PbGeSe₄ (Cmmm, No. 65)
functional: DFT (PBEsol)
density of states within about 0.2 eV of the Fermi level: 0.828 states/eV per atom

Li₃In (I4/mmm, No. 139)
functional: DFT (r2SCAN)
density of states within about 0.2 eV of the Fermi level: 0.358 states/eV per atom
mean Fermi velocity: 7.359 10⁵ m/s

MoReS4, sheet, +3% biaxial strain in its plane
functional: LDA (VWN)
density of states within about 0.2 eV of the Fermi level: 0.572 states/eV per atom

Zr₃CN (R3̄, No. 148), -0.8% uniaxial deformation along [0001]
functional: DFT (PBE)
density of states within about 0.2 eV of the Fermi level: 0.733 states/eV per atom

TlInSSe (P4/mmm, No. 123), under 2 GPa
functional: WC
density of states within about 0.2 eV of the Fermi level: 0.473 states/eV per atom
mean Fermi velocity: 7.596 10⁵ m/s

Cu₃CoN (R3m, No. 160), lattice fixed to that of Ni₃CoN
functional: DFT (LDA)
density of states within about 0.2 eV of the Fermi level: 0.731 states/eV per atom
largest spin moment on one atom: 0.000 μB

epsilon-TaN (P6̄2m, No. 189)
functional: DFT (PBE)
density of states within about 0.2 eV of the Fermi level: 0.099 states/eV per atom
shear modulus (Hill average): 182.0 GPa
Young's modulus (Hill average): 456.0 GPa
elastic constant C11: 523.9 GPa
elastic constant C12: 207.7 GPa
elastic constant C13: 163.2 GPa
observed: Young's modulus = 575.65 GPa (ε, 293 K)

CuZn₃O₄ (C2/m, No. 12)
functional: DFT (LDA)
density of states within about 0.2 eV of the Fermi level: 0.173 states/eV per atom
spin polarisation near the Fermi level: 0.22 %
largest spin moment on one atom: 0.489 μB

Ni₆InAs (P4/mmm, No. 123), -0.5% equibiaxial strain in (001)
functional: DFT (PBE)
remark: doubtful
density of states within about 0.2 eV of the Fermi level: 0.628 states/eV per atom

Co5Pt3Ni2 (P2/m)
functional: DFT (LDA)
remark: doubtful
density of states within about 0.2 eV of the Fermi level: 1.235 states/eV per atom
spin polarisation near the Fermi level: -57.96 %

Nb₂WMo₂ (I4/mmm, No. 139), -1.5% uniaxial deformation along [100]
functional: LAK
density of states within about 0.2 eV of the Fermi level: 0.515 states/eV per atom

TiMoCoAu (P4mm, No. 99), +1.6% equibiaxial strain in (001)
functional: DFT (PBEsol)
density of states within about 0.2 eV of the Fermi level: 1.072 states/eV per atom
mean Fermi velocity: 2.476 10⁵ m/s

2H-NbS₂, under 0.5 GPa
functional: DFT (LDA)
density of states within about 0.2 eV of the Fermi level: 0.862 states/eV per atom

OsTcO₆ (P4/mmm, No. 123), under 4 GPa
functional: DFT (r2SCAN)
density of states within about 0.2 eV of the Fermi level: 0.278 states/eV per atom

Pr₃InO (Pm3̄m, No. 221)
functional: WC
density of states within about 0.2 eV of the Fermi level: 5.046 states/eV per atom
spin polarisation near the Fermi level: 88.85 %
largest spin moment on one atom: 2.152 μB

TaSe₂, atomically thin sheet
functional: DFT (PBEsol)
density of states within about 0.2 eV of the Fermi level: 0.797 states/eV per atom
mean in-plane Young's modulus of the sheet: 90.42 N/m

CrMoO₆ (P4/mmm, No. 123)
functional: DFT (PBEsol)
density of states within about 0.2 eV of the Fermi level: 0.476 states/eV per atom

Re2Te3S, sheet
functional: PBE+SOC
density of states within about 0.2 eV of the Fermi level: 0.242 states/eV per atom

Fe₃CoB₄ (Imm2, No. 44)
functional: DFT (PBE)
density of states within about 0.2 eV of the Fermi level: 0.518 states/eV per atom
spin polarisation near the Fermi level: -55.76 %
largest spin moment on one atom: 1.635 μB

rhombohedral BiFeO₃ (R3c, No. 161), -4.5% equibiaxial strain in (0001)
functional: RPBE
remark: not the ground state
density of states within about 0.2 eV of the Fermi level: 0.568 states/eV per atom
spin polarisation near the Fermi level: -61.61 %
largest spin moment on one atom: 2.873 μB
observed: BiFeO3 (R3c): ordered moment = 3.9 μB (for Fe, give or take 0.2, including the spin that spreads onto neighbouring oxygen, at 5 K, by inelastic neutron scattering, on a single crystal)

Nb₃SnSe₂S₆, atomically thin sheet, +1.5% in-plane biaxial strain
functional: DFT (PBE)
remark: doubtful
density of states within about 0.2 eV of the Fermi level: 0.374 states/eV per atom

Pa (I4/mmm, No. 139)
functional: DFT (PBEsol)
density of states within about 0.2 eV of the Fermi level: 2.433 states/eV per atom
mean Fermi velocity: 4.633 10⁵ m/s

Mo₃Al (Immm, No. 71), strained +4.5% in shear between [010] and [001]
functional: DFT (PBE)
density of states within about 0.2 eV of the Fermi level: 0.775 states/eV per atom
mean Fermi velocity: 3.650 10⁵ m/s
energy relative to the unstrained cell: 6.748 meV/atom
shear stress: 3.047 GPa

La₂Mn₂I (P6̄m2, No. 187), strained +4.5% in shear between [11̄00] and [0001]
functional: DFT (PBEsol)
remark: doubtful
density of states within about 0.2 eV of the Fermi level: 1.092 states/eV per atom
energy relative to the unstrained cell: 4.927 meV/atom

MnFe₄ (I4/mmm, No. 139), -1% equibiaxial strain in (001)
functional: WC
remark: doubtful
density of states within about 0.2 eV of the Fermi level: 0.884 states/eV per atom
spin polarisation near the Fermi level: 10.90 %
largest spin moment on one atom: 2.364 μB

TiWRu₂ (P4/mmm, No. 123)
functional: AM05
density of states within about 0.2 eV of the Fermi level: 0.685 states/eV per atom
mean Fermi velocity: 4.740 10⁵ m/s

L12 Pd₃Au
functional: DFT (LDA)
density of states within about 0.2 eV of the Fermi level: 1.366 states/eV per atom

TaNbCN (Pmm2, No. 25)
functional: DFT (PBE)
density of states within about 0.2 eV of the Fermi level: 0.527 states/eV per atom

MnFe₂Pt (P3m1, No. 156), lattice fixed to that of MnFe₂Co
functional: DFT (PBEsol)
remark: doubtful
density of states within about 0.2 eV of the Fermi level: 0.983 states/eV per atom
mean Fermi velocity: 3.519 10⁵ m/s

B2 NiAl
functional: DFT (PBEsol)
density of states within about 0.2 eV of the Fermi level: 0.413 states/eV per atom
mean Fermi velocity: 7.029 10⁵ m/s
Drude plasma energy (mean over directions): 7.257 eV
resistivity times mean free path, ρλ (mean over directions): 7.236 10⁻¹⁶ Ω m²

Fe₇W (Im3̄m, No. 229)
functional: DFT (LDA)
density of states within about 0.2 eV of the Fermi level: 0.700 states/eV per atom
spin polarisation near the Fermi level: 0.95 %
largest spin moment on one atom: 2.285 μB

Ta₅CN₄ (R3̄m, No. 166), under 4.5 GPa
functional: DFT (PBE)
density of states within about 0.2 eV of the Fermi level: 0.370 states/eV per atom